Calculated properties

Within r²SCAN, ZnLiCsF6 (P312) is found to have an atomic volume of 16.4 Å³/atom.

ordered Ge0.25Sn0.75O2 (Pmmm) was studied in r²SCAN, where its atomic volume equals 11.5 Å³/atom.

K2Mg2AsBi (P4mm) was studied in HSE, where its atomic volume equals 30.2 Å³/atom.

ordered Ti0.5Zr0.5Zn (Fm-3m) was studied in vdW-DF-cx, where its atomic volume equals 16.5 Å³/atom.

ordered MgS0.5Se0.5 (P-4m2) (+1.2% uniaxial strain along [001]) was studied in r²SCAN, where its atomic volume equals 24.4 Å³/atom.

MgHgS2 (Cm) was studied in GGA-PBEsol, where its atomic volume equals 23.8 Å³/atom.

Within PET-OMat-S (machine-learned potential), Al3Rh2IrRu3Ti3 (Imm2) is found to have an atomic volume of 14.1 Å³/atom.

T′-lanthanum cuprate (+2% biaxial strain in the (110) plane) was studied in GGA-PBEsol, where its atomic volume equals 14.4 Å³/atom. Experiment gives unstrained La2CuO4 (Cmce) a volume of 13.58 Å³/atom (diffraction).

L21 InAg2La was studied in SevenNet-l3i5 (machine-learned potential), where its atomic volume equals 24.0 Å³/atom. Experiment gives InAg2La (Fm-3m) a volume of 22.90 Å³/atom (diffraction).

Within GGA-PBEsol, AlSiCN (P3m1) (-2.4% uniaxial strain along [11-20]) is found to have an atomic volume of 10.3 Å³/atom.

Within r2SCAN+rVV10, In3CrNb2Hf6 (Cmmm) is found to have an atomic volume of 20.0 Å³/atom.

Within MACE-MPA-0 (machine-learned potential), SrCa4O5 (C2/m) (+1.6% biaxial strain in the (001) plane) is found to have an atomic volume of 15.2 Å³/atom.

YHf2N3 (I4/mmm) was studied in HSE, where its atomic volume equals 12.4 Å³/atom.

AlIn5P6 (P3m1) was studied in r2SCAN+SOC, where its atomic volume equals 24.8 Å³/atom.

Within HISS, V2Mo3 (Fmmm) is found to have an atomic volume of 14.2 Å³/atom.

B3P2Sb (P3m1) (-0.75% biaxial strain in the (0001) plane) was studied in AM05, where its atomic volume equals 13.4 Å³/atom.

Within HSE, HgAg2SiS2Se2 (Fmm2) is found to have an atomic volume of 24.3 Å³/atom.

AuAgCs2Te2 (P-6m2) (+1% uniaxial strain along [0001]) was studied in r2SCAN50, where its atomic volume equals 36.8 Å³/atom.

Sr2TlKBr6 (R3) was studied in r2SCAN+rVV10, where its atomic volume equals 37.9 Å³/atom.

zirconium diselenide (ZrSe2) (R-3m) (+0.75% biaxial strain in the (0001) plane) was studied in HSE06+D3, where its atomic volume equals 27.0 Å³/atom.

MoV3 (Fm-3m) was studied in r²SCAN, where its atomic volume equals 13.8 Å³/atom.

Within MACE-MPA-0 (machine-learned potential), CuKS (Cmcm) is found to have an atomic volume of 22.5 Å³/atom.

Within PET-MAD-S 1.6+D3(BJ) (machine-learned potential), magnesium metavanadate (MgV2O6) (C2/m) is found to have an atomic volume of 12.6 Å³/atom. In the lab, MgV2O6 (C2/m) shows a volume of 11.28 Å³/atom (diffraction).

Within HISS, TaVIr2O8 (Immm) (+1% biaxial strain in the (001) plane) is found to have an atomic volume of 10.7 Å³/atom.

LaAuAs (P63/mmc) was studied in HSE, where its atomic volume equals 23.8 Å³/atom.

Within GGA-PBEsol, CuIrW2 (Fmmm) is found to have an atomic volume of 14.2 Å³/atom.

HgCaAs (P-1) was studied in N12, where its atomic volume equals 24.9 Å³/atom.

InF3 (R-3c) was studied in PET-OMAD-S (machine-learned potential), where its atomic volume equals 15.3 Å³/atom. Experimentally, it has a volume of 15.19 Å³/atom (diffraction).

Within rev-vdW-DF2, ScAlN2 (Pmc21) (remark: doubtful: it relaxed to a cell whose proportions differ from the given one's by over 8%) is found to have an atomic volume of 12.2 Å³/atom.

SnSi5C6 (P31m) was studied in r²SCAN, where its atomic volume equals 11.1 Å³/atom.

ordered Ta0.5Nb0.5Cr2C2N (Imm2) was studied in r²SCAN, where its atomic volume equals 9.2 Å³/atom.

Nb5In (P4/mmm) was studied in GGA-PBEsol, where its atomic volume equals 18.1 Å³/atom.